formula	symmetry	system	functional	remark	result	experiment
zircon-type TmVO4	-	-	DFT-r2SCAN	-	static dielectric constant 11.3	-
calcite-type ZnCO3	-	calculated at 600 K	DFT-r2SCAN	-	cubic forces at classical thermal displacements percent of harmonic 18; four phonon percent of heat carrying phonons scattering 18; tunnelling percent of conductivity 18	-
Pd5ZnSe	P4/mmm	-	DFT-r2SCAN	-	rms displacement along one axis at 0 K (Pd) 0.038 Å; rms displacement along one axis at 0 K (Zn) 0.046 Å; rms displacement along one axis at 0 K (Se) 0.039 Å	-
half-Heusler MnPtSn	F-43m	-	DFT-r2SCAN	without LO-TO splitting	highest zone-center phonon 177 cm-1	-
EuCuTeF	P4/nmm	-	DFT-r2SCAN	-	magnetic moment 1.75 μB/atom	-
In3AsSe2S	Pmn2_1	-	r2SCAN+rVV10 and r2SCAN	-	mean electronic permittivity 7.51	-
Li2In	Cmcm	-	DFT-r2SCAN	-	resistivity rise at 300 K 0.37 % per K; resistivity at 77 K 2.5 μΩ cm; resistivity of 8nm wire along best of three axes at 300 K 23 μΩ cm; current weighted mean free path at 300 K 11 nm; Drude lifetime at 300 K 11 fs; electronic thermal conductivity by Wiedemann Franz at 300 K 48 W/(m K)	-
Rb3VO(CO3)(O2)2	Cm	-	DFT-r2SCAN	-	vibrational free energy (50 K) 74 meV/atom; vibrational free energy (100 K) 70 meV/atom; vibrational free energy (200 K) 55 meV/atom; vibrational free energy (298 K) 32 meV/atom; vibrational free energy (600 K) -73 meV/atom; vibrational free energy (1000 K) -265 meV/atom	-
rhombohedral LaAlO3	R-3c	-	DFT-r2SCAN	-	strongest Raman line 152 cm-1; strongest Raman line percent of area 92; strongest Raman line efficiency 130 ×10⁻⁹ per cm per sr; total Raman efficiency 140 ×10⁻⁹ per cm per sr; mean electronic permittivity 4.40	electronic permittivity = 4.51 (perovskite, single crystal, FTIR reflectivity with factorized TO-LO fit)
Cu2SiS3	Fdd2	-	DFT-r2SCAN	-	vibrational free energy (50 K) 45 meV/atom; vibrational free energy (100 K) 41 meV/atom; vibrational free energy (200 K) 26 meV/atom; vibrational free energy (298 K) 2 meV/atom; vibrational free energy (600 K) -113 meV/atom; vibrational free energy (1000 K) -324 meV/atom	-
LiAsF6	R-3	-	DFT-r2SCAN	-	vibrational free energy (50 K) 65 meV/atom; vibrational free energy (100 K) 63 meV/atom; vibrational free energy (200 K) 52 meV/atom; vibrational free energy (298 K) 34 meV/atom; vibrational free energy (600 K) -57 meV/atom; vibrational free energy (1000 K) -233 meV/atom	-
ZrNiGe	Pnma	-	DFT-r2SCAN	-	mean on site force constant (Zr) 180 N/m; mean on site force constant (Ni) 114 N/m; mean on site force constant (Ge) 192 N/m	-
Sb2Se3	C2/m	electrons	r2SCAN + spin-orbit coupling	The undoped crystal's own electrons and holes change the coefficient by 10 μV/K or more up to 10¹⁸ per cm³ at 600 K and up to 10¹⁹ at 900 K, and the second set's often at heavier doping and lower temperature too. Those values hang on the gap, and on giving electrons and holes the same relaxation time. r2SCAN usually makes a gap too narrow. HSE06 gives these bands a gap of 0.75 eV	Seebeck coefficient at 300 K (doping 1e+18 per cm³) -398 μV/K; Seebeck coefficient at 300 K (doping 1e+19 per cm³) -226 μV/K; Seebeck coefficient at 300 K (doping 1e+20 per cm³) -119 μV/K; Seebeck coefficient at 300 K (doping 1e+21 per cm³) -21 μV/K	-
La2FeGaO6	P2_1/c	calculated at 600 K	r2SCAN+U	-	lattice thermal conductivity within one 100 nm grain (a) 2.3 W/(m K); lattice thermal conductivity within one 100 nm grain (b) 2.1 W/(m K); lattice thermal conductivity within one 100 nm grain (c) 2.1 W/(m K)	-
WO2F	C2/c	-	r2SCAN+U	-	vibrational free energy (50 K) 65 meV/atom; vibrational free energy (100 K) 63 meV/atom; vibrational free energy (200 K) 53 meV/atom; vibrational free energy (298 K) 35 meV/atom; vibrational free energy (600 K) -57 meV/atom; vibrational free energy (1000 K) -233 meV/atom	-
Cs2PtH4	P4_2/mnm	-	DFT-r2SCAN	-	static dielectric constant 5.8	-
ZnPtO3	R-3	calculated at 600 K	DFT-r2SCAN	-	lattice thermal conductivity 5.5 W/(m K); isotopically pure lattice thermal conductivity 5.5 W/(m K); lattice thermal conductivity in 100 nm grains 4.1 W/(m K); lattice thermal diffusivity 1.6 mm²/s; isochoric heat capacity 3.53 MJ/(m³ K); heat capacity weighted anharmonic linewidth percent of frequency 2.3	-
Mo3Al8	C2/m	calculated at 600 K	DFT-r2SCAN	-	median free path (heat carriers) 17 nm; median speed (heat carriers) 4.2 km/s; median lifetime (heat carriers) 3.8 ps	-
hexagonal Li3P	-	calculated at 300 K	DFT-r2SCAN	-	lattice thermal conductivity within one 100 nm grain (a) 3.2 W/(m K); lattice thermal conductivity within one 100 nm grain (b) 3.2 W/(m K); lattice thermal conductivity within one 100 nm grain (c) 2.8 W/(m K)	-
RbIO3	R3m	-	DFT-r2SCAN	-	powder d 8.46 pm/V; largest d with pump and harmonic polarised alike 11.4 pm/V; Miller ratio 0.682 pm/V	-
LiLaTiO4	P4/nmm	-	DFT-r2SCAN	-	mean phonon frequency (Li) 377 cm-1; mean phonon frequency (La) 140 cm-1; mean phonon frequency (Ti) 347 cm-1; mean phonon frequency (O) 397 cm-1	-
Cs2Se3	Cmc2_1	-	r2SCAN+rVV10 and r2SCAN	-	largest shear thickness coupling k2 0.9 %; largest clamped film e31f 0.17 C/m²; largest harvesting figure 0.49 GPa	-
YAlTiO5	Pbam	electrons	r2SCAN + spin-orbit coupling	-	Seebeck coefficient at 900 K (doping 1e+18 per cm³) -730 μV/K; Seebeck coefficient at 900 K (doping 1e+19 per cm³) -532 μV/K; Seebeck coefficient at 900 K (doping 1e+20 per cm³) -335 μV/K; Seebeck coefficient at 900 K (doping 1e+21 per cm³) -149 μV/K	-
ScInS2	R-3m	-	DFT-r2SCAN	-	volume 22.7 Å³/atom	-
zircon-type DyVO4	-	calculated at 300 K	DFT-r2SCAN	-	frequency below which heat is carried in 100 nm grains (50%) 77 cm-1; frequency below which heat is carried in 100 nm grains (90%) 286 cm-1	-
Y2CH2	P-3m1	electrons	HSE06 + spin-orbit coupling	-	Seebeck coefficient at 900 K (doping 1e+18 per cm³) -37 μV/K; Seebeck coefficient at 900 K (doping 1e+19 per cm³) -40 μV/K; Seebeck coefficient at 900 K (doping 1e+20 per cm³) -67 μV/K; Seebeck coefficient at 900 K (doping 1e+21 per cm³) -100 μV/K	-
AgFe(SeO3)2	Pna2_1	-	r2SCAN+U and HSE06	-	highest polar longitudinal frequency 821 cm-1	-
SrYAl3O7	Cmm2	holes	r2SCAN + spin-orbit coupling	The holes are so heavy that they may hop rather than move in bands, which the calculation assumes	Seebeck coefficient at 300 K (doping 1e+18 per cm³) 709 μV/K; Seebeck coefficient at 300 K (doping 1e+19 per cm³) 511 μV/K; Seebeck coefficient at 300 K (doping 1e+20 per cm³) 313 μV/K; Seebeck coefficient at 300 K (doping 1e+21 per cm³) 116 μV/K	-
Sr2CuGaO3S	P4/nmm	at 300 K	DFT-r2SCAN	-	median speed (heat carriers along the best direction) 2.0 km/s; median lifetime (heat carriers along the best direction) 2.3 ps	-
CaMg5Bi4	P-3m1	-	r2SCAN+rVV10	without LO-TO splitting	highest zone-center phonon 242 cm-1	-
CrPSe3S	C2/m	calculated at 600 K	r2SCAN+rVV10	-	median speed (heat carriers along the best direction) 2.1 km/s; median lifetime (heat carriers along the best direction) 12 ps	-
Al2VCl8	C2/c	-	r2SCAN+U+rVV10 and HSE06	-	electronic permittivity 2.72; ionic permittivity 1.03; refractive index 1.65; birefringence 0.070; reflectance below the gap 0.060; electronic polarisability 24.0 Å³ per formula unit	-